First-principles data

B3PW91 gives Cs2PbO2 (P-1) a calculated minimum direct band gap of 3.135 eV. GAM predicts that CrPd6In (P4/mmm) has a net spin moment of 0.00 μB per atom. PET-OMAD-S (machine-learned potential) gives CGe6Si5 (Pm, no. 6) (remark: without LO-TO splitting) a highest optical phonon frequency at Γ of 628 cm⁻¹. SCAN+rVV10 predicts that Ga2O7Ti2 (C2/m, no. 12) has a harmonic mean of the directional hole effective masses of 1.742 m_e. r²SCAN gives AgCu (P4/mmm, no. 123) (remark: doubtful) a mean Fermi speed of 12.39 10⁵ m/s. GW (G0W0@r²SCAN) gives Cl2Co (P-3m1, no. 164) a calculated band gap E_g of 3.31 eV. As measured, Cl2Co (R-3m) has an optical gap of 3.35 eV (single crystal, charge-transfer absorption edge). GGA-PBEsol gives Al5As2InNP3 (Pm, no. 6) a B_0 of 83 GPa. HSE gives AlMg2Si2 (Immm, no. 71) (+0.8% [010] uniaxial strain) a calculated band gap E_g of 0.00 eV.